AgInTe$_2$ (space group Pmn2$_1$)
functional: MACE-MPA-0 (machine-learned potential)
V/N: 35 Å^3/atom
experimental value: AgInTe2 (I-42d): volume 33.02 Å³/atom (diffraction)

EuPd$_5$ (space group P6/mmm), biaxially strained by +1% in the (0001) plane, cell otherwise fixed
functional: PET-OMat-S (machine-learned potential)
strain energy: 2.782 meV/atom
mean biaxial stress (tension positive): 2.315 GPa

VHfS4 (space group I-4)
functional: PET-OMat-S (machine-learned potential)
formation energy: -0.9 eV/atom

TiSi3O8 (space group P2/m)
functional: optB88-vdW
V/N: 9 Å^3/atom

wurtzite GaP (space group P63mc)
functional: DFT-LDA
CBM effective mass: 0.17 m0
experimental value: GaP (F-43m): electron mass 0.25 m_e (n-type, cyclotron mass, B along [100], pulsed-field cyclotron resonance)

K$_2$SnI$_6$ (space group P4/mnc)
functional: DFT (PBEsol)
energy per atom referenced to the Fm$\bar{3}$m structure: -25.73 meV/atom

VNbCo$_6$ (space group P$\bar{6}$m2)
functional: WC
remark: doubtful: it includes the strain energy of another functional's geometry
formation energy: -0.2 eV/atom

Mn$_2$CuGe (space group P4/mmm), ferromagnetic alignment
functional: SCAN+rVV10
net spin moment: 1.5 Bohr magnetons per atom